First-principles data

CrNbCN (R3m, No. 160) was studied in GGA-PBE, where its electronic DOS in a window of about ±0.2 eV centered on the Fermi energy equals 0.352 states/eV per atom, its average electron speed at the Fermi level equals 3.782 10⁵ m/s, its spin polarisation in the vicinity of the Fermi level equals -4.53 % and its highest spin magnetic moment among all atomic sites equals 1.867 Bohr magnetons.
Within optB88-vdW, ordered Ge0.5Si2Sn0.5C2 (P3m1, No. 156) is found to have an electronic DOS in a window of about ±0.2 eV centered on the Fermi energy of 0.099 states/eV per atom.
Within MS2, IrNiGe2 (Pmn21, No. 31) is found to have an electronic DOS in a window of about ±0.2 eV centered on the Fermi energy of 0.170 states/eV per atom.
hcp Co was studied in r²SCAN, where its electronic DOS in a window of about ±0.2 eV centered on the Fermi energy equals 0.723 states/eV per atom, its spin polarisation in the vicinity of the Fermi level equals -68.59 % and its highest spin magnetic moment among all atomic sites equals 1.889 Bohr magnetons. In the lab, Co (P63/mmc) shows an ordered moment of 1.71 μB (powder, for Co).
Within WC, MoSi2-type Cr2Al is found to have an electronic DOS in a window of about ±0.2 eV centered on the Fermi energy of 0.852 states/eV per atom and an average electron speed at the Fermi level of 2.760 10⁵ m/s.
ordered TiSi0.5Ge0.5 (P2/m, No. 10) (under biaxial strain of +3% in the (001) plane) was studied in r²SCAN, where its electronic DOS in a window of about ±0.2 eV centered on the Fermi energy equals 0.517 states/eV per atom.
Within optB88-vdW, TiIr2PtSi4 (Pm) (-1% uniaxial strain along [010]) is found to have an electronic DOS in a window of about ±0.2 eV centered on the Fermi energy of 0.473 states/eV per atom.
Within GGA-PBE, CaNi5 (P6/mmm, No. 191) is found to have an electronic DOS in a window of about ±0.2 eV centered on the Fermi energy of 1.199 states/eV per atom, a spin polarisation in the vicinity of the Fermi level of -56.29 %, a VRH shear modulus G of 65.45 GPa, a polycrystalline Young's modulus (Hill) of 167.3 GPa, an elastic modulus C11 of 195.4 GPa and an elastic modulus C12 of 79.44 GPa.
ordered Ga0.5In0.5As (P4/mmm, No. 123) was studied in GGA-PBEsol, where its electronic DOS in a window of about ±0.2 eV centered on the Fermi energy equals 0.372 states/eV per atom and its average electron speed at the Fermi level equals 9.221 10⁵ m/s.
B11 TiAg (1.5 GPa) was studied in r²SCAN (remark: doubtful), where its electronic DOS in a window of about ±0.2 eV centered on the Fermi energy equals 0.395 states/eV per atom and its average electron speed at the Fermi level equals 4.326 10⁵ m/s.
RuCo3 (R-3m, No. 166) (under biaxial strain of -1% in the (0001) plane) was studied in optB88-vdW, where its electronic DOS in a window of about ±0.2 eV centered on the Fermi energy equals 1.365 states/eV per atom, its average electron speed at the Fermi level equals 3.094 10⁵ m/s, its spin polarisation in the vicinity of the Fermi level equals -30.10 % and its highest spin magnetic moment among all atomic sites equals 1.541 Bohr magnetons.
NiAgCu2 (P21/m, No. 11) was studied in GGA-PBEsol, where its electronic DOS in a window of about ±0.2 eV centered on the Fermi energy equals 0.522 states/eV per atom.
WMo2 (C2/m, No. 12) (under biaxial strain of +2% in the (001) plane) was studied in GGA-PBEsol, where its electronic DOS in a window of about ±0.2 eV centered on the Fermi energy equals 0.558 states/eV per atom, its ΔE vs. the undeformed cell equals 17.77 meV per atom and its avg. in-plane stress (+ = tension) equals 9.080 GPa.
Within GGA-PBEsol, Pt3Ni3Pb2 (P-4m2, No. 115) (remark: doubtful) is found to have an electronic DOS in a window of about ±0.2 eV centered on the Fermi energy of 0.378 states/eV per atom.
Within vdW-DF-cx, TiPtSe4 (P2/m) (remark: doubtful) is found to have an electronic DOS in a window of about ±0.2 eV centered on the Fermi energy of 0.251 states/eV per atom.
Within r2SCAN+D4, AuTlSe2 (I-4m2, No. 119) is found to have an electronic DOS in a window of about ±0.2 eV centered on the Fermi energy of 0.715 states/eV per atom and an average electron speed at the Fermi level of 4.065 10⁵ m/s.
GeTaCSn (P3m1, No. 156) was studied in DFT-LDA, where its electronic DOS in a window of about ±0.2 eV centered on the Fermi energy equals 0.510 states/eV per atom and its average electron speed at the Fermi level equals 4.374 10⁵ m/s.
Within PW91, MgLuIn3Ga3 (P-4m2, No. 115) is found to have an electronic DOS in a window of about ±0.2 eV centered on the Fermi energy of 0.443 states/eV per atom.
Within LAK, ThPt2Si2 (I4/mmm, No. 139) (under biaxial strain of -1.2% in the (100) plane) is found to have an electronic DOS in a window of about ±0.2 eV centered on the Fermi energy of 0.432 states/eV per atom.
Within rev-vdW-DF2, ordered Ta0.6Nb0.4C (C2/m, No. 12) is found to have an electronic DOS in a window of about ±0.2 eV centered on the Fermi energy of 0.350 states/eV per atom.
RuPdNiSi6 (P3m1, No. 156) was studied in DFT-LDA, where its electronic DOS in a window of about ±0.2 eV centered on the Fermi energy equals 0.253 states/eV per atom.
Ta2Nb3C2N3 (Amm2, No. 38) was studied in LAK, where its electronic DOS in a window of about ±0.2 eV centered on the Fermi energy equals 0.492 states/eV per atom.
Within GGA-PBEsol, MnP-type FeP (Pnma) (+1% biaxial strain in the (010) plane) (remark: doubtful) is found to have an electronic DOS in a window of about ±0.2 eV centered on the Fermi energy of 0.223 states/eV per atom.
Within r²SCAN, TiPt3Si4 (Pm, No. 6) is found to have an electronic DOS in a window of about ±0.2 eV centered on the Fermi energy of 0.500 states/eV per atom.
Within GGA-PBEsol, MnFePd3Ni3 (Amm2, No. 38) ((001)-plane biaxial strain: +3%, cell clamped out of plane) is found to have an electronic DOS in a window of about ±0.2 eV centered on the Fermi energy of 0.722 states/eV per atom, a spin polarisation in the vicinity of the Fermi level of -49.84 %, a highest spin magnetic moment among all atomic sites of 3.639 Bohr magnetons, a ΔE vs. the undeformed cell of 26.59 meV per atom and an avg. in-plane stress (+ = tension) of 11.14 GPa.
Within GGA-PBE, rock-salt ScSb (Fm-3m) is found to have an electronic DOS in a window of about ±0.2 eV centered on the Fermi energy of 0.183 states/eV per atom, an average electron speed at the Fermi level of 6.589 10⁵ m/s, a VRH shear modulus G of 35.78 GPa, a polycrystalline Young's modulus (Hill) of 90.92 GPa, an elastic modulus C11 of 151.2 GPa and an elastic modulus C12 of 23.49 GPa.
Co5Pd3 (C2/m, No. 12) (-4.5% axial strain in the [010] direction) was studied in vdW-DF-cx, where its electronic DOS in a window of about ±0.2 eV centered on the Fermi energy equals 1.030 states/eV per atom, its spin polarisation in the vicinity of the Fermi level equals -72.91 % and its highest spin magnetic moment among all atomic sites equals 1.819 Bohr magnetons.
Fe4Co3Pd (P4/mmm, No. 123) was studied in GGA-PBE, where its electronic DOS in a window of about ±0.2 eV centered on the Fermi energy equals 0.689 states/eV per atom, its spin polarisation in the vicinity of the Fermi level equals -59.19 % and its highest spin magnetic moment among all atomic sites equals 2.844 Bohr magnetons.
Within GGA-PBEsol, CsGaOSe (Pmm2, No. 25) is found to have an electronic DOS in a window of about ±0.2 eV centered on the Fermi energy of 0.223 states/eV per atom and an average electron speed at the Fermi level of 3.422 10⁵ m/s.
Within GGA-PBE, L12 ZrIr3 (Pm-3m) is found to have an electronic DOS in a window of about ±0.2 eV centered on the Fermi energy of 0.708 states/eV per atom and an average electron speed at the Fermi level of 5.004 10⁵ m/s.
A free-standing 2D crystal of NbSnSe4 was studied in PW91, where its electronic DOS in a window of about ±0.2 eV centered on the Fermi energy equals 0.395 states/eV per atom.
InAl3N3As (P3m1, No. 156) was studied in GGA-PBE, where its electronic DOS in a window of about ±0.2 eV centered on the Fermi energy equals 0.113 states/eV per atom.